LaCsTe2 (11-20) surface (R3m, No. 160), film thickness 11.7 Å
functional: r2SCAN
VBM depth below vacuum: 4.2 eV

Rh4IrSr2Sb3 (P-4m2, No. 115), neutral Sb vacancy defect (5-fold site), 30 atoms/cell
functional: r²SCAN+SOC
density of states within about 0.4 eV of the Fermi energy: 0.637 states/eV per atom

MoLi2OF5 (Cm, No. 8)
functional: PBEsol
calculated largest eigenvalue gap in the neighborhood of the Fermi level: 3.385 eV
calculated electronic gap between occupied and empty levels: 1.035 eV

Ba6NO3F2 (C2/m, No. 12), La substitutional on Ba (site 2 of 2), 1 of 18 replaced
functional: BEEF-vdW
density of states within about 0.4 eV of the Fermi energy: 0.245 states/eV per atom

alpha-cristobalite germania
functional: r²SCAN+rVV10
calculated minimum direct energy gap: 4.124 eV
experiment: GeO2 (rutile, P42/mnm): band gap 4.68 eV (10 K, optical absorption)

hexagonal strontium nickelate (P6_3/mmc, No. 194)
functional: PET-OMAD-S (machine-learned potential)
remark: doubtful: the cell is unstable against strain in DFT
second-order elastic constant C11: 174.2 GPa
second-order elastic constant C12: 64.18 GPa
second-order elastic constant C13: 39.33 GPa
second-order elastic constant C33: 252.4 GPa
second-order elastic constant C44: -18.35 GPa

Cd2ZnSeTe2 (P3m1), I substituting for Te (site 3 of 4), 1 in 16
functional: HSE06
calculated largest eigenvalue gap in the neighborhood of the Fermi level: 1.242 eV
calculated electronic gap between occupied and empty levels: 0.000 eV

Co3Fe5 (100) surface (I4/mmm, No. 139), film thickness 4.0 Å
functional: r2SCAN
density of states within about 0.2 eV of the Fermi energy: 0.706 states/eV per atom
largest single-site spin moment (m_max): 3.070 μB

Pd2Te3 (11-20) surface (R-3m, No. 166), film thickness 4.0 Å
functional: HSE06
calculated band-gap energy: 0.0 eV

Ta2Ge (101) surface (I4/mcm, No. 140), film thickness 10.0 Å
functional: PBEsol
density of states within about 0.2 eV of the Fermi energy: 0.758 states/eV per atom

NbS2 (niobium disulfide) (P-6m2, No. 187), 2D sheet, 2-layer
functional: rVV10
cleaving energy: 0.5 J m⁻²

CuNiSr2P2 (P-6m2, No. 187)
functional: r2SCAN
heat of formation: -1.0 eV atom⁻¹

KTlPb2Br6 (R3), Sb substituting for Pb (site 1 of 2), 1 in 6
functional: TASK
net magnetic moment of the simulation cell (spin only): 1 μB
largest single-site spin moment (m_max): 0.382 μB

La5YNi4Au4 (P-1)
functional: MACE-MPA-0 (machine-learned potential)
transverse elastic wave velocity in the polycrystal: 1.456 km/s
Debye temperature from elastic constants: 169.5 K

Pd7BiTe2 (I4/mmm)
functional: PBEsol
remark: without LO-TO splitting
highest optical phonon frequency at Γ: 193 cm-1

K2FrH3 (11-20) surface (P-3m1, No. 164), film thickness 4.1 Å
functional: r2SCAN
CBM depth below vacuum: 0.6 eV

AmI2 (P21/c), (001) surface, 15.2 Å film
functional: HSE06
calculated band-gap energy: 2.3 eV

InTiHf2N (P4/mmm, No. 123), neutral O interstitial defect, 30-atom supercell, referenced to the pure elements
functional: PBEsol
remark: doubtful
E_f: -3.5 eV

ZnAu3Sc2Mg2 (P-4m2, No. 115), neutral Au vacancy defect (site 3 of 3), 32-atom supercell, referenced to the pure elements
functional: r2SCAN
E_f: 2.1 eV

RhTlFr2F6 (110) surface (Fm-3m, No. 225), film thickness 6.5 Å
functional: PBEsol
VBM depth below vacuum: 4.5 eV

AuScY2 (100) surface (Imm2, No. 44), film thickness 7.1 Å
functional: SCAN+rVV10
vacuum work function: 3.3 eV

In6SrBa4 (P-6m2, No. 187)
functional: r²SCAN+rVV10
density of states within about 0.4 eV of the Fermi energy: 0.645 states/eV per atom

NiMg2O3 (P-3m1, No. 164)
functional: r²SCAN+rVV10
largest single-site spin moment (m_max): 1.666 μB

NbHf2TiC4 (R3m, No. 160), neutral antisite Hf on the Nb sublattice, 32-atom supercell, referenced to the pure elements
functional: PBEsol
E_f: -0.6 eV

AmRbO2F2 (11-20) surface (R-3m, No. 166), film thickness 8.5 Å
functional: PBEsol
remark: doubtful
vacuum work function: 3.5 eV

VLiF4 (010) surface (Cmmm, No. 65), film thickness 10.0 Å
functional: HSE06
largest single-site spin moment (m_max): 1.880 μB

MoVF6 (R-3, No. 148), neutral vanadium vacancy defect, 32 atoms/cell
functional: r²SCAN+rVV10
remark: doubtful
calculated largest eigenvalue gap in the neighborhood of the Fermi level: 0.781 eV

BiMg2O4 (I4_1/amd, No. 141)
functional: HSEsol
remark: doubtful: the run may have ended in a false, metastable or unconverged electronic or spin state
density of states within about 0.4 eV of the Fermi energy: 0.254 states/eV per atom

NbTa3C (110) surface (C2/m, No. 12), film thickness 12.5 Å
functional: optB88-vdW
calculated band-gap energy: 0.0 eV

FePt3 (P63/mmc), (0001) surface, 8.9 Å film
functional: HSE06
vacuum work function: 5.4 eV

ZnHgMgTe3 (Cm, No. 8)
functional: r2SCAN
volume: 32 Å3/atom

Ga2BP3 (Cm, No. 8)
functional: mBEEF
average electron effective mass: 0.33 mₑ